DFT results

We ran DFT-PBEsol on BaSrTi2O6 in Amm2 (-1.2% biaxial strain in the (001) plane) and found that its volume is 12.0 Å³/atom. When Na2GeO3 in Cmc21 (at 20 GPa) is calculated with DFT-PBEsol, the mean electron effective mass is 0.39 m_e. When a nanosheet of GaSe is calculated with DFT-HSE06, the electron affinity is 3.40 eV. We ran DFT-PBEsol on γ′-Co₃Ti and found that its lattice constant a is 3.543 Å, its density is 8.392 g/cm³ and its mean distance to the nearest neighbour is 2.505 Å. As measured, Co3Ti (Pm-3m) has a = 3.571 Å (diffraction). We ran DFT-PBE on Al₄Cd₁₅Fe in R3, no. 146 and found that its formation energy is 0.11 eV/atom. When AlAs₄Ga₃ in Pmm2, no. 25 is calculated with HSE06@PBE, the computed band gap is 1.57 eV. Experiment gives Ga0.75Al0.25As (alloy, F-43m) a band gap of 1.81 eV (film, 300 K, direct, reflectivity). We ran PET-OMat-S (machine-learned potential) on C₂SiTa in P4̄m2, no. 115 and found that its formation energy is 0.15 eV/atom. We ran DFT-PBE on PbSe₂Ta in P6̄m2, no. 187 (uniaxial [112̄0] strain of -3%, laterally clamped) and found that its density of states within about 0.2 eV of the Fermi level is 0.391 states/eV per atom, its mean Fermi velocity is 5.093 10⁵ m/s and its uniaxial stress, positive in tension is -4.184 GPa. When TiV2NbS8 in Cmm2 is calculated with DFT-PBEsol, the density of states within about 0.4 eV of the Fermi level is 0.626 states/eV per atom. We ran DFT-r2SCAN on L12 NbRu₃ and found that its elastic constant C44 is 178.7 GPa, its Poisson's ratio (Hill average) is 0.296, its longitudinal speed of sound in a polycrystal is 6.410 km/s, its transverse speed of sound in a polycrystal is 3.447 km/s and its elastic Debye temperature is 469.4 K. When Ge₅Si₄Sn in Cm, no. 8 (+3% axial strain in the [001] direction) is calculated with DFT (LDA), the computed smallest direct gap is 0.578 eV. We ran HSEsol on InN₃Sc₂ in P4/mmm, no. 123 (remark: doubtful: the step to a band edge, which was taken from another method's bands, may not hold here) and found that its computed smallest direct gap is 1.310 eV. We ran DFT-r2SCAN on NaLiS2 in P63/mmc (+2.25% biaxial strain in the (0001) plane, other dimensions held) and found that its mean electron effective mass is 0.45 m_e. When CdO₈Sc₄Zn in F4̄3m, no. 216 is calculated with DFT-PBEsol (remark: doubtful), the hole mass (harmonic mean over directions) is 0.912 m_e. We ran DFT-PBEsol on CSi in P3m1, no. 156 ((101̄0)-plane biaxial strain: -1.2%) and found that its volume is 10.1 Å³/atom. Experiment gives unstrained CSi (24-layer polytype, R3m) a volume of 10.37 Å³/atom (diffraction). We ran PET-OMat-S (machine-learned potential) on Mn2Fe5Pt in Amm2 and found that its lowest optical phonon at the zone centre (negative if imaginary) is 105.2 cm⁻¹.